Simulation summary

HfGeSi2O8 (P3), (0001)-plane biaxial strain: +0.8%; r2SCAN meta-GGA (remark: doubtful); orientationally averaged effective hole mass (harmonic average) 2.385 m0
ZnAgRhY3Mg3 (P-6); MN12-SX (remark: doubtful); mean density of states in a window of roughly ±0.2 eV centred on EF 0.634 states/eV per atom
In2Sc2As3F3 (C2); r2SCAN meta-GGA; median optical transition energy 3.041 eV
Os3Nb (Pm-3m); r2SCAN meta-GGA; theoretical density 18.49 g/cm³; average nearest-neighbour interatomic distance 2.762 angstrom; cell length a 3.906 angstrom; average of the 12 shortest interatomic distances from the Os site 2.762 angstrom
AlCo2Ta2As (I-42d); r2SCAN meta-GGA; ΔEf -0.46 eV per atom
Al3Ga3N5P (Pmm2); SevenNet-0 (machine-learned potential); lowest ω_opt(Γ) (< 0 if imaginary) 88.50 1/cm
CuRu4 (Immm), (001)-plane biaxial strain: +2.4%; r2SCAN meta-GGA; mean density of states in a window of roughly ±0.2 eV centred on EF 1.097 states/eV per atom; E_strained − E_unstrained 25.54 meV atom⁻¹; mean in-plane stress σ∥ (positive = tensile) 12.10 GPa
TiNiLa2O6 (R-3); r2SCAN meta-GGA (remark: not the ground state); total magnetic moment per atom 0.20 μB per atom
SmCoSn (P4/nmm); r2SCAN meta-GGA; mean density of states in a window of roughly ±0.2 eV centred on EF 1.633 states/eV per atom; spin polarization around the Fermi energy 54.28 %; largest local spin magnetic moment μ_spin 5.292 Bohr magnetons
NbTe (P63/mmc); HSE06 hybrid DFT; mean density of states in a window of roughly ±0.2 eV centred on EF 0.482 states/eV per atom; mean Fermi velocity ⟨vF⟩ 6.585 10⁵ m/s
Ag8CaSr3 (C2), pressure: 2 GPa; GGA-PBEsol; V/N 23.1 Å³ per atom
L12 Co3Ti (Pm-3m), [111] axis strained uniaxially by +2.4%; r2SCAN meta-GGA (remark: doubtful); total magnetic moment per atom 0.70 μB per atom
4H-silver; revTPSS; mean density of states in a window of roughly ±0.2 eV centred on EF 0.270 states/eV per atom; mean Fermi velocity ⟨vF⟩ 13.67 10⁵ m/s
CrVAs2 (Pmc21); GGA-PBEsol; bulk modulus K 168 GPa
Mo8Ta (I4/mmm), (100)-plane biaxial strain: +0.5%; SevenNet-0 (machine-learned potential); E_strained − E_unstrained 0.534 meV atom⁻¹; mean in-plane stress σ∥ (positive = tensile) 1.093 GPa
V4Zr4SiGe3 (Pm); GGA-PBEsol; lowest ω_opt(Γ) (< 0 if imaginary) 115.9 1/cm
C7H3F2As (P21/m); rVV10 (remark: without LO-TO splitting); highest optical phonon frequency at Γ 3161 1/cm
Li2MoO4 (Fd-3m); HSE06 hybrid DFT; V/N 10.7 Å³ per atom [experiment: Li2MoO4 (R-3): volume 13.49 Å³/atom (150 K, diffraction)]
ε-bismuth oxide, (001)-plane biaxial strain: -2.4%; GGA-PBEsol; orientationally averaged effective hole mass (harmonic average) 0.710 m0; E_strained − E_unstrained 7.145 meV atom⁻¹; mean in-plane stress σ∥ (positive = tensile) -2.497 GPa
CdAg2SiS3Te (Cm), (001)-plane biaxial strain: +0.8%; HSE06 hybrid DFT; electron effective mass m* 0.19 m0
MnNi4 (I4/m); DFT-LDA (remark: doubtful); second-order elastic constant C44 168.5 GPa; MCA energy (positive for easy-axis anisotropy) -0.024 meV atom⁻¹; uniaxial magnetocrystalline anisotropy constant Ku (positive for easy axis) -0.384 MJ/m³; orbital magnetic moment of the most magnetic element 0.018 Bohr magnetons; Poisson's ratio (Voigt–Reuss–Hill average) 0.286; vL (polycrystal) 6.427 km/s
Zr4Sr3BaO12 (P-42m), (001) in-plane biaxial strain of +1%, no out-of-plane cell relaxation; PBE0; calculated E_gap 5.74 eV
LaAlTeSe (Pm), -1.5% uniaxial strain along [010]; r2SCAN meta-GGA; E_strained − E_unstrained 1.423 meV atom⁻¹; applied uniaxial stress (σ > 0 for tension) -1.087 GPa
InAuMg2S4 (I-42m), (001) in-plane biaxial strain of +3%, no out-of-plane cell relaxation; r2SCAN meta-GGA; electron effective mass m* 0.19 m0
HgEu3STe3 (R3m), (11-20)-plane biaxial strain: +2%; GGA-PBEsol; mean density of states in a window of roughly ±0.2 eV centred on EF 1.934 states/eV per atom; spin polarization around the Fermi energy 91.60 %; largest local spin magnetic moment μ_spin 6.800 Bohr magnetons; E_strained − E_unstrained 4.897 meV atom⁻¹; mean in-plane stress σ∥ (positive = tensile) 1.317 GPa
Zn2Ag2Sr3P4 (P-3m1); DFT-LDA (remark: doubtful: it includes the strain energy of another functional's geometry); ΔEf -0.74 eV per atom
Ga2B3N5 (Cm), +1.5% biaxial strain in the (010) plane, other dimensions held; GGA-PBEsol; electron effective mass m* 0.44 m0
GaCd2CuS4 (I-42m), [001] axis strained uniaxially by -1%; HSE06 hybrid DFT; calculated E_gap 1.94 eV
Ag3Pt4W (I4/mmm); HSEsol; V/N 15.5 Å³ per atom
GaIn3S4Te2 (Cm); DFT-LDA; mean density of states in a window of roughly ±0.2 eV centred on EF 0.101 states/eV per atom
AgCa2LiCl6 (R3), pressure: 1.5 GPa; N12; calculated direct band gap 4.196 eV
AgLiNi4Zr4 (P4/mnc); r2SCAN meta-GGA; mean density of states in a window of roughly ±0.4 eV centred on EF 0.737 states/eV per atom; ΔE relative to the P4/m configuration 1.692 meV atom⁻¹